[HSE06+D3] cubic BP: bulk elastic modulus = 182 GPa; vs experimental value: bulk modulus 170 GPa (zincblende)
[HSEsol] 2H-SnS2: theoretical electronic band gap = 2.39 eV; vs experimental value: band gap 2.1 eV (n-type)
[GGA-PBEsol] MgS (F-43m): heat of formation = -1.41 eV/atom; vs experimental value: MgS (rock salt, Fm-3m): formation enthalpy -346 kJ/mol, or -1.79 eV/atom
[rVV10] NdB4 (P4/mbm): heat of formation = -0.53 eV/atom; vs experimental value: formation enthalpy -266 kJ/mol (give or take 0.016, at 298 K)
[vdW-DF3-opt2] GaSb: bulk elastic modulus = 47 GPa; vs experimental value: bulk modulus 56.5 GPa
[vdW-DF-cx] NaI (Fm-3m): lattice constant a = 6.464 angstrom; vs experimental value: a = 6.46 Å (rock-salt (B1), 298 K)
[GGA-PBEsol] rock-salt EuTe: magnetic moment per atom = 3.48 μB/atom
[HSE06+D3] trigonal Li2ZrF6: ω_max(Γ) with LO-TO splitting = 645 cm⁻¹